DFT results

Compound  Space group  System  Functional  Remark  Computed band gap E_g [eV]  measured
LaCuW2O8  P-1  -  DFT-HSE06  -  2.70  -
LuBi3O6 (lutetium bismuth oxide)  Ia-3, cubic  -  DFT-HSE06  -  3.52  -
NiBeSi (nickel beryllium silicide)  Pnma, orthorhombic  -  DFT-r2SCAN  -  0.00  -
CuGaGe2P4  I-42m, tetragonal  -  DFT-HSE06  -  0.73  -
BaGdO3 (barium gadolinium oxide)  R-3c, rhombohedral  -  DFT-r2SCAN  -  0.00  -
TiF4 (titanium tetrafluoride)  I4/mmm, tetragonal  spin polarisation off  r2SCAN+U+rVV10  -  3.65  -
Ba4SrSn5O15 (barium strontium tin oxide)  P4/mmm, tetragonal  -  TASK  -  2.36  -
A15 Nb3Bi  -  -  r2SCAN+rVV10  -  0.00  band gap = 0 eV (A15, a metal, no gap)
HNO3  Cm  -  r2SCAN+rVV10  -  4.23  -
Tl2AgGa3Al4S12  P2_1, monoclinic  -  DFT-HSE06  -  3.68  -
Tl2Ca2Pb2Mg3Ge4S16  I-42d  -  DFT-HSE06  -  3.35  -
PmCu2BS4  I-42m, tetragonal  -  DFT-HSE06  4f levels left out  1.09  -
InBr3 (indium(III) bromide)  R-3m, rhombohedral  -  DFT-HSE06  -  3.98  -
Cd2ZnO3 (cadmium zinc oxide)  Imm2, orthorhombic  -  DFT-HSE06  -  1.26  -
ordered In0.2Al0.8N  Pna2_1, orthorhombic  -  DFT-HSE06  -  4.22  In0.2Al0.8N (alloy, P63mc): band gap = 4.44 eV (film, in the basal plane, 300 K, spectroscopic ellipsometry)
intermetallic ScTi3Mo3  R-3, rhombohedral  -  DFT-r2SCAN  -  0.00  -
CsCl2F  Pnma  -  DFT-HSE06  -  4.50  -
BiNb3O9 (bismuth niobium oxide)  Pc, monoclinic  -  DFT-HSE06  -  4.10  -
Hf3Mo4S14 (hafnium molybdenum sulfide)  P312, trigonal  -  DFT-HSE06  -  1.24  -
LaTiSbO6  P312, trigonal  -  DFT-r2SCAN  -  3.47  -
InGaAsP  Pmm2, orthorhombic  -  DFT-HSE06  -  1.08  -
AgCuB2Se4  P222_1, orthorhombic  -  DFT-HSE06  -  2.42  -
HfTaO3N  P21  -  r2SCANh  -  4.09  Ta0.5Hf0.5N0.5O1.5 (alloy, P21/c): band gap = 2.27 eV (diffuse reflectance)
intermetallic RuCuAl3  P3m1, trigonal  -  DFT-r2SCAN  -  0.00  -
intermetallic MgIr8Al7  R-3m, rhombohedral  -  DFT-r2SCAN  -  0.00  -
CrN2 (chromium dinitride)  P6_3/mmc, hexagonal  -  DFT-r2SCAN  -  0.75  -
TcIrSi3 (technetium iridium silicide)  Pna2_1, orthorhombic  -  DFT-HSE06  -  0.91  -
Bi2O3 (bismuth oxide)  Iba2, orthorhombic  -  DD-RSH-CAM with spin-orbit coupling  -  3.42  Bi2O3 (α, monoclinic, P21/c): band gap = 2.85 eV
pyrochlore Lu2Ge2O7  Fd-3m  -  DFT-HSE06  -  5.30  -
CdZn(CN2)2  P-4m2, tetragonal  -  DFT-HSE06  -  3.63  -
rutile-type copper(II) fluoride  P4_2/mnm, tetragonal  -  DFT-HSE06  -  4.25  -
Be2GeSiN4  Pmn21  -  DD-RSH-CAM with spin-orbit coupling  -  6.64  -